Computed values

SrLa2Ag3Au3 [P-62m]
functional: PET-OMat-S (machine-learned potential)
enthalpy of formation: -0.57 eV atom⁻¹

CsNaTlPO4 [I-4]
functional: DSH
computed minimum vertical band gap: 6.531 eV

UNi2 [Cmcm]
functional: rVV10
remark: doubtful: it includes the strain energy of another functional's geometry
enthalpy of formation: -0.17 eV atom⁻¹
lab value: UNi2 (P63/mmc): formation enthalpy = -113.7 kJ/mol, or -0.3927 eV/atom (295 K, solution calorimetry in liquid aluminium)

NiFe3O6 [Cmmm]
functional: PBEsol+SOC
remark: not the ground state
magnetic moment per atom: 0.72 μB per atom

GaNCl [C2/m]
functional: MVS
directionally averaged hole effective mass (harmonic mean): 1.187 m_0

Co2Pt7 [P-31m]
functional: PET-OMat-S (machine-learned potential)
lowest optical phonon frequency at Γ (imaginary shown as negative): 63.95 1/cm

Sr3Sc2O6 [I4/mmm], +6.75% [100]/[001] shear strain
functional: HSE
computed minimum vertical band gap: 4.066 eV

TiFe2B4 [Immm]
functional: GGA-PBEsol
magnetic moment per atom: 0.39 μB per atom

LiFeBr2I2 [C2], -0.75% biaxial strain in the (001) plane
functional: r²SCAN
electron effective mass m*: 4.66 m_0

Ni3Fe [Pmmn]
functional: GGA-PBEsol
longest Ni–neighbour distance in the first coordination sphere: 2.487 Å

orthorhombic MnAl6, uniaxial strain ε = -2.4% along [010]
functional: r²SCAN
computed electronic band gap: 0.00 eV
lab value: unstrained MnAl6 (Cmcm): band gap = 0 eV (metallic, no gap)

CaB4O7 (calcium tetraborate) [Cmcm], biaxial ε∥ = +2.4%, (001) plane
functional: r²SCAN
directionally averaged hole effective mass (harmonic mean): 2.747 m_0
strain energy: 11.44 meV atom⁻¹
mean biaxial stress (tension positive): 9.066 GPa